monoclinic Pm2LaCs3S6 (C2/m) was studied in r2SCAN+rVV10 (remark: 4f levels left out), where its energy above the ground-state hull equals 3 meV atom⁻¹ and its density equals 4.55 g/cm^3. Within r2SCAN, orthorhombic Ga3Ca2Sr (Cmmm) is found to have an optical absorption per unit volume of a small spherical particle in water between 400 and 700 nm of 25 μm²/μm³ and an optical absorption per unit volume of a small spherical particle in water between 700 and 1350 nm of 5.5 μm²/μm³. Within r2SCAN, tetragonal PbBaF4 (P4/mmm) is found to have a number of 2p electrons per fluorine atom in filled states of 5.7 and an occupied F 2p band centre relative to the VBM of -2.22 eV. cubic sodium hexafluoroantimonate(V) (Fm-3m) was studied in r2SCAN, where its electron DOS mass mde equals 0.89 mₑ, its conduction band effective density of states Nc at 300 K equals 2.1e+19 cm⁻³, its energy separation between the two lowest conduction bands equals 4.24 eV, its valence-band hole effective mass equals 7.5 mₑ, its hole DOS effective mass equals 24 mₑ and its effective valence band density of states (300 K) equals 3e+21 cm⁻³. triclinic Bi4Cs6O9 (P-1) was studied in r2SCAN, where its electron DOS mass mde equals 3.6 mₑ, its conduction band effective density of states Nc at 300 K equals 1.7e+20 cm⁻³, its energy separation between the two lowest conduction bands equals 0.48 eV, its valence-band hole effective mass equals 24 mₑ, its hole DOS effective mass equals 9.3 mₑ and its effective valence band density of states (300 K) equals 7.1e+20 cm⁻³. Within r2SCAN, orthorhombic Zn3Cu3Ir2 (Pmmm) is found to have an optical absorption per unit volume of a small spherical particle in water between 400 and 700 nm of 18 μm²/μm³ and an optical absorption per unit volume of a small spherical particle in water between 700 and 1350 nm of 5.2 μm²/μm³. tetragonal Zn3RuSc4 (P4/mmm) was studied in r2SCAN, where its average net Bader charge per Sc atom equals 1.47 e, its average net Bader charge per Ru atom equals -1.85 e and its average net Bader charge per Zn atom equals -1.34 e. triclinic VK2Se3 (P-1) was studied in r2SCAN+rVV10 shifted to the HSE06 gap, where its n (λ = 589 nm, E at 13° to a) equals 2.20, its refractive index n at 35° from [010] (λ = 589 nm) equals 2.46 and its index of refraction at 589 nm for light polarized 28° from the c-axis equals 2.75. Within r2SCAN+rVV10, monoclinic Au2Cs6I2Cl (C2/m) is found to have a calculated SOC-corrected band gap of 0.00 eV. Within r2SCAN, antimony-121 Mössbauer spectra of cubic AgLi2Sb (F-43m) is found to have a chemical isomer shift of antimony with respect to InSb of 1.63 mm/s and a nuclear quadrupole coupling constant of antimony of 0.00 mm/s. Tl3(SeH)4 (P-1) was studied in r2SCAN+rVV10, where its spectral width of the indefinite-permittivity range equals 1.14 eV and its average interband ε₂ between 800 and 2500 nm equals 1.9. orthorhombic Ag2SrBa (Amm2) was studied in r2SCAN, where its bare conduction-electron plasma energy Ep equals 3.71 eV, its minimum principal-axis bare plasma energy ħω_p,min equals 3.02 eV, its lowest volume plasmon energy Ep equals 7.67 eV, its LSPR quality factor −ε′/ε″ (λ = 633 nm) equals 0.60, its solar absorptance αs (opaque) equals 40 % and its daylight transmittance of a 10 nm film equals 45 %. Within r2SCAN, orthorhombic Ga2La5 (Ibam) is found to have a CIE L* of 85, a CIE 1976 a* coordinate of -1, a b* (CIELAB color) of 1 and a CIELAB chroma C* of 2. Within r2SCAN, monoclinic Zn2Pt8Ge (C2/m) is found to have an absolute value of the nuclear quadrupole coupling constant of germanium of 39.6 MHz and a highest Ge NQR frequency of 6.55 MHz. Within r2SCAN, orthorhombic Y3SiSe2 (Immm) is found to have a number of 4d electrons per yttrium atom in filled states of 2.0, a number of 3p electrons per silicon atom in filled states of 3.3, an occupied Si 3p band center relative to the Fermi level of -2.02 eV, a number of 4p electrons per selenium atom in filled states of 4.7 and an occupied Se 4p band center relative to the Fermi level of -4.74 eV. triclinic C10H14CoN4O8 (P-1) was studied in r2SCAN+rVV10, where its atomic volume equals 8.9 Å³/atom. When it is measured, the volume is 9.38 Å³/atom (100 K, diffraction). Within r2SCAN, trigonal Ir2MgO6 (P321) is found to have a dNN(Ir–O) of 1.95 Å and a dNN(Mg–O) of 1.98 Å. Within r2SCAN, orthorhombic CoY7S5 (Cmcm) is found to have a formation energy from the elements of -1.77 eV/atom. monoclinic UCa2Li3Se6 (C2/m) was studied in r2SCAN, where its abs(m_spin) on U (SOC) equals 1.22 Bohr magnetons. tetragonal WLi2SiN4 (I-4) was studied in r2SCAN, where its electron DOS mass mde equals 0.95 mₑ, its conduction band effective density of states Nc at 300 K equals 2.3e+19 cm⁻³, its energy separation between the two lowest conduction bands equals 0.83 eV, its valence-band hole effective mass equals 2.1 mₑ, its hole DOS effective mass equals 7.3 mₑ and its effective valence band density of states (300 K) equals 5e+20 cm⁻³. orthorhombic ErSeF (Pnma) was studied in HSE06 (remark: 4f levels left out), where its calculated minimum direct band gap equals 2.90 eV. orthorhombic Co5Fe2Hf2 (Fmmm) was studied in r2SCAN, where its electric field gradient Vzz at Hf equals 10.3 ×10²¹ V/m², its asymmetry parameter of the electric field gradient at Hf equals 0.03, its absolute value of the nuclear quadrupole coupling constant of hafnium equals 839 MHz, its highest Hf NQR frequency equals 180 MHz, its electric field gradient Vzz at Fe equals -4.56 ×10²¹ V/m² and its asymmetry parameter of the electric field gradient at Fe equals 0.93. Within r2SCAN, BaTiGeO5 (C2/c) (remark: elastically unstable) is found to have an elastic tensor component C11 of 203 GPa, an elastic tensor component C12 of 62.8 GPa, an elastic tensor component C13 of 77.1 GPa, an elastic tensor component C22 of 266 GPa, an elastic tensor component C23 of 86.6 GPa and an elastic tensor component C33 of 240 GPa. cubic AlZnAgCa (F-43m) was studied in r2SCAN, where its atomic volume equals 19.1 Å³/atom. Within r2SCAN, tetragonal RuLaGe (I4/mmm) is found to have an electric field gradient Vzz at La of -1.09 ×10²¹ V/m², an asymmetry parameter of the electric field gradient at La of 0.00, an absolute value of the nuclear quadrupole coupling constant of lanthanum of 5.44 MHz, a highest La NQR frequency of 1.17 MHz, an electric field gradient Vzz at Ru of -2.91 ×10²¹ V/m² and an asymmetry parameter of the electric field gradient at Ru of 0.02. hexagonal ZrMnO3 (P63cm) was studied in r2SCAN+U, where its number of 3d electrons per manganese atom in filled states equals 5.2, its occupied Mn 3d band centre relative to the VBM equals -2.54 eV, its number of 4d electrons per zirconium atom in filled states equals 1.7, its occupied Zr 4d band centre relative to the VBM equals -4.93 eV, its number of 2p electrons per oxygen atom in filled states equals 5.0 and its occupied O 2p band centre relative to the VBM equals -4.02 eV. Within r2SCAN+U shifted to the HSE06 gap, Rb2NaFeOF5 (I4mm) is found to have a direct absorption onset at α = 1 μm⁻¹ of 3.80 eV, a calculated absorption edge offset above Eg of 0.22 eV, a direct absorption onset at α = 10 μm⁻¹ of 5.12 eV, an absorption coefficient at 589 nm from direct transitions of 0.00 per μm and a maximum theoretical PV efficiency for a 0.5-micrometer-thick absorber (direct absorption only) of 0.3 %. monoclinic NiAsSe (P21/c) was studied in r2SCAN, where its absolute value of the nuclear quadrupole coupling constant of arsenic equals 147 MHz, its highest As NQR frequency equals 74.5 MHz, its electric field gradient Vzz at Se equals 13.4 ×10²¹ V/m² and its asymmetry parameter of the electric field gradient at Se equals 0.67. trigonal NiBa2F6 (P-3m1) was studied in r2SCAN+U, where its formation energy from the elements equals -3.59 eV/atom. Within r2SCAN, cubic AlPtTa6 (Pm-3) is found to have an optical reflectivity R at 450 nm of 58 %, an optical reflectivity R at 550 nm of 64 %, an optical reflectivity R at 633 nm of 63 % and an optical reflectivity R at 650 nm of 64 %. Within r2SCAN, monoclinic Mn10ZnN8 (C2/m) is found to have an average net Bader charge per Zn atom of 0.88 e, an average net Bader charge per Mn atom of 1.18 e and an average net Bader charge per N atom of -1.58 e. Within r2SCAN+rVV10, orthorhombic TeOF2 (Pca21) is found to have a formation energy from the elements of -1.80 eV/atom.